Simulation summary

According to r2SCAN+D4, tungsten(VI) oxytetrafluoride [P$\bar{1}$] has a volume of 14.1 Å³ per atom. In the lab, WOF4 (C2/m) shows a volume of 14.86 Å³/atom (diffraction). According to RPBE, C15 HfZn$_2$ has a volume of 17.1 Å³ per atom. When it is measured, the volume is 16.34 Å³/atom (diffraction). At the OFR2 level, Tl$_2$CdSnSe$_4$ [I$\bar{4}$2m] shows a formation energy of -0.50 eV per atom. At the r2SCAN level, alpha-dicobalt silicide shows a net magnetic moment of 0.51 μB per atom. At the optB88-vdW level, cubic chromium(III) nitride shows a volume of 8.8 Å³ per atom. Experimentally, CrN (Fm-3m) has a volume of 8.92 Å³/atom (diffraction). According to revPBE+D3, lithium trivanadate [P2$_1$/m] has a formation energy of -2.16 eV per atom. According to AM05, RbAuI$_3$ [C2/m] has a volume of 42.5 Å³ per atom. In the lab, it shows a volume of 40.85 Å³/atom (295 K, diffraction). According to RPBE, Td-tungsten(IV) telluride (remark: it relaxed far from the starting structure) has a formation energy of -0.09 eV per atom. When it is measured, the formation enthalpy is -38 kJ/mol, or -0.131 eV/atom (single crystal, 298.15 K, fluorine combustion calorimetry). According to HSEsol, dipotassium dimolybdate [P$\bar{1}$] has a lattice constant a of 6.939 Å, a lattice constant b of 7.190 Å, a lattice constant c of 7.521 Å, a cell angle α of 82.10 degrees, a cell angle β of 67.94 degrees and a cell angle γ of 85.39 degrees. According to revPBE, strontium gallate [P2$_1$/c] (remark: of the electrons alone, at long wavelengths) has a refractive index of 1.83 and a birefringence of 0.0459. According to optB88-vdW, rock-salt rubidium chloride has a bulk modulus of 18 GPa. Measurements on it find a bulk modulus of 16 GPa (cubic, polycrystal, 293 K). According to BEEF-vdW, iridium trisilicide [P6$_3$mc] has a net magnetic moment of 0.00 μB per atom. At the r2SCAN0 level, aluminum chloride oxide [Pmmn] shows a volume of 15.2 Å³ per atom. When it is measured, the volume is 16.71 Å³/atom (diffraction). At the revPBE+D3 level, Eu$_3$Sb$_4$S$_9$ [Pnma] shows a lattice constant a of 16.002 Å, a lattice constant b of 3.950 Å and a lattice constant c of 23.026 Å. When Eu3Sb4S9 (Pnma) is measured, a = 16.495, b = 4.031, c = 23.843 Å (diffraction, on the paper's own axes). At the optB88-vdW level, ε-Cu$_3$Sn [Cmcm] shows a volume of 14.7 Å³ per atom. In the lab, it shows a volume of 14.27 Å³/atom (293 K, diffraction). According to rev-vdW-DF2, B3 beryllium selenide has a lattice constant a of 5.164 Å. When it is measured, a = 5.11 Å (zincblende). According to PET-OMat (a learned potential that was trained on PBE), at its own relaxed structure and not DFT's, zinc-blende copper monoiodide has a formation energy of -0.15 eV per atom. Measurements on it find a formation enthalpy of -67.8 kJ/mol (298.15 K). At the PBEsol level, titanite-type CaSi2O5 [C2/c] shows a formation energy of -2.97 eV per atom. When CaSi2O5 (P-1) is measured, the formation enthalpy is -2483 kJ/mol (by high-temperature oxide melt calorimetry). At the r2SCAN+D3 level, NdN [Fm-3m] shows a formation energy of -1.65 eV per atom. Experimentally, it has a formation enthalpy of -327 kJ/mol (rock salt). At the revPBE+D3 level, Ca$_2$AlNbO$_6$ [P2$_1$/c] shows a formation energy of -3.01 eV per atom. At the PBE0 level, cubic lutetium dihydride shows a volume of 10.6 Å³ per atom. Measurements on it find a volume of 10.62 Å³/atom (diffraction). According to LAK, spinel manganese thiochromite [Fd$\bar{3}$m] has a spin moment of Mn of 4.24 μB and a spin moment of Cr of 2.83 μB. In experiments on it, the ordered moment is 4.7 μB (powder, for Mn, 4.2 K, neutron diffraction) and the ordered moment is 3 μB (powder, for Cr, 4.2 K, neutron diffraction). According to r2SCAN0, uranium diarsenide [P4/nmm] (remark: in its own antiferromagnetic order) has a net magnetic moment of 0.00 μB per atom. At the r2SCAN level, half-Heusler LuPtBi [F-43m] shows a cohesive energy of 5.17 eV per atom.